{"compound": "LaCuS₂", "space_group": "P2₁/c", "system": "+1% strain applied along the [010] axis", "method": "GGA-PBEsol", "mh* (harmonic average over directions) [m_0]": 0.449, "ΔE vs. the undeformed cell [meV per atom]": 0.682, "tension-positive uniaxial stress [GPa]": 1.148}
{"compound": "In₄B₄As₃Sb₅", "space_group": "Pmm2", "system": "-1.5% strain applied along the [100] axis", "method": "r²SCAN", "V/N [A^3/atom]": 23.7}
{"compound": "cubic CaTiO3", "space_group": "Pm-3m", "system": "at 8 GPa", "method": "MACE-MPA-0 (machine-learned potential)", "V/N [A^3/atom]": 11.3, "expt.": "CaTiO3 (Pnma) at ambient pressure: volume = 11.17 Å³/atom (diffraction)"}
{"compound": "Cd₂InVO₆", "space_group": "C2/m", "system": "+2% strain applied along the [001] axis", "method": "MACE-MPA-0 (machine-learned potential)", "ΔE vs. the undeformed cell [meV per atom]": 3.125, "tension-positive uniaxial stress [GPa]": 4.164}